Computed values

GeBiSbTe4 (R3m)
functional: rVV10
average volume per atom: 33.5 Å^3/atom

ordered W0.5Mo0.5N (P-3m1)
functional: DFT (r2SCAN)
average volume per atom: 10.0 Å^3/atom

SnPdAg2 (Pmmn)
functional: DFT (PBEsol)
average volume per atom: 17.2 Å^3/atom

SnSb2Te4 (R-3m)
functional: DFT (LDA)
average volume per atom: 31.2 Å^3/atom
expt.: volume = 31.94 Å³/atom (diffraction)

ordered Ga1.5Al0.5O3 (Cm)
functional: DFT (PBEsol)
average volume per atom: 10.3 Å^3/atom

Cu2SrAs2 (I4/mmm)
functional: DFT (PBEsol)
average volume per atom: 18.6 Å^3/atom

Al2InCaAs (P3m1)
functional: DFT (PBE)
average volume per atom: 24.6 Å^3/atom

PbSn3MgSe3Te2 (Cm)
functional: SevenNet-0 (machine-learned potential)
average volume per atom: 29.2 Å^3/atom